Compound & Symmetry & Functional & Volume [Å^3/atom] & experiment \\
\hline
Sc5Si3 & P63/mcm & BLYP & 20.3 & - \\
zircon-type VHoO$_4$ & - & PBEsol, at 300 K with vibrations, on the crystal relaxed again in that & 13.1 & volume 13.30 Å³/atom (diffraction) \\